Calculated properties

With HSE, we obtain for HgF2 (space group P-3m1) a theoretical least direct gap of 2.89 eV.

Calculations on RbAu(IO₃)₄ (space group C2) with HSE yield a theoretical least direct gap of 3.75 eV. When it is measured, the band gap is 2.5 eV.